DFT results

We ran r2SCAN meta-GGA on CaCd2SSe2 in Imm2, orthorhombic and found that its vt (polycrystal) is 1.525 km/s and its elastic-constant Debye temperature TD is 166.2 K.

When PbBiAsO5 in P-1, triclinic is calculated with DFT (PBEsol), the vt (polycrystal) is 1.706 km/s and the elastic-constant Debye temperature TD is 223.2 K.

We ran DFT (PBEsol) on IrCo4Ni3 in P3m1 and found that its vt (polycrystal) is 3.216 km/s and its elastic-constant Debye temperature TD is 479.3 K.

When columbium (Nb) in Fd-3m, cubic is calculated with HSE06 hybrid DFT, the vt (polycrystal) is 2.361 km/s and the elastic-constant Debye temperature TD is 300.2 K. As measured, Nb (Im-3m) has a transverse speed of sound of 2.1 km/s (polycrystal, 293 K) and a Debye temperature of 275 K (compiled low-temperature limit).

When Fe2NiB3 in R32 (on the lattice of Fe2RuB3) is calculated with r2SCAN meta-GGA, the vt (polycrystal) is 3.410 km/s and the elastic-constant Debye temperature TD is 551.0 K.

When Co8Pt in I4/mmm (on the lattice of Co8Ni) is calculated with r2SCAN meta-GGA, the vt (polycrystal) is 3.265 km/s and the elastic-constant Debye temperature TD is 491.2 K.

We ran MACE-MPA-0 (machine-learned potential) on KGaGeO4 in C2, monoclinic and found that its vt (polycrystal) is 2.589 km/s and its elastic-constant Debye temperature TD is 334.0 K.

We ran DFT (PBEsol) on SnGe2SiO8 in Cmmm and found that its vt (polycrystal) is 4.655 km/s and its elastic-constant Debye temperature TD is 723.1 K.

When HfPdAu6 in C2 is calculated with MACE-MPA-0 (machine-learned potential), the vt (polycrystal) is 1.336 km/s and the elastic-constant Debye temperature TD is 172.4 K.

We ran SevenNet-l3i5 (machine-learned potential) on CdPb3SSe3 in Immm, orthorhombic (Imm2 chemical order, 42% hetero-pairs) and found that its vt (polycrystal) is 1.527 km/s and its elastic-constant Debye temperature TD is 167.2 K.

We ran r2SCAN meta-GGA on CaNiSi2 in Cmmm and found that its vt (polycrystal) is 4.333 km/s and its elastic-constant Debye temperature TD is 557.9 K.

When ordered BaZnSe1.5S0.5 in C2/m, monoclinic is calculated with PET-OMat-S+D3(BJ) (machine-learned potential), the vt (polycrystal) is 1.765 km/s and the elastic-constant Debye temperature TD is 180.9 K.

When MnFeF6 in R-3, rhombohedral is calculated with DFT (PBEsol) (remark: not the ground state), the vt (polycrystal) is 2.687 km/s and the elastic-constant Debye temperature TD is 360.9 K.

When RbNa2Bi in Pmmn, orthorhombic is calculated with r2SCAN meta-GGA, the vt (polycrystal) is 1.381 km/s and the elastic-constant Debye temperature TD is 135.2 K.

When Ca4SbBr5 in C2/m, monoclinic is calculated with DFT (PBEsol), the vt (polycrystal) is 1.751 km/s and the elastic-constant Debye temperature TD is 181.5 K.

We ran DFT (PBEsol) on Np2Pd2In in P4/mbm, tetragonal (remark: not the ground state) and found that its vt (polycrystal) is 1.437 km/s and its elastic-constant Debye temperature TD is 174.6 K.